| crystal | symmetry | case | method | atomic volume [A^3/atom] | experimental value |
|---|---|---|---|---|---|
| rutile MgF2 | P42/mnm | -3.6% biaxial strain in the (001) plane | GGA-PBEsol | 10.5 | unstrained MgF2 (P42/mnm): volume = 10.88 Å³/atom (diffraction) |
| fcc Pt | - | +1.6% biaxial strain in the (001) plane | GFN1-xTB (tight binding) | 17.3 | unstrained Pt (Fm-3m): volume = 15.09 Å³/atom (diffraction) |
| Si2P2O | Cmc21 | - | GGA-PBE | 19.0 | - |
| MoWN2 | P4/mmm | - | SevenNet-l3i5 (machine-learned potential) | 10.4 | - |
| chalcopyrite LiInTe2 | - | - | GGA-PBEsol | 32.7 | - |
| Pb2HfTiO6 | P4mm | +1.5% biaxial strain in the (100) plane | GGA-PBE | 14.2 | - |
| HfV2Nb2N5 | R3m | - | GGA-PBEsol | 9.9 | - |
| HfW2N3 | P-3m1 | - | GGA-PBEsol | 10.4 | - |